TiNbMoZn in P4mm, #99 by PET-OMat-S (machine-learned potential) → Hill shear modulus 50.75 GPa, Young's modulus (Voigt–Reuss–Hill average) 136.0 GPa, elastic modulus C11 246.5 GPa, elastic modulus C12 110.0 GPa, elastic modulus C13 102.4 GPa, elastic modulus C33 175.6 GPa
beta-AgAlO2, +1.2% shear deformation between [001] and [010] by DD-RSH-CAM → computed energy gap 3.98 eV; vs experiment: unstrained AgAlO2 (Pna21): band gap 2.95 eV (powder)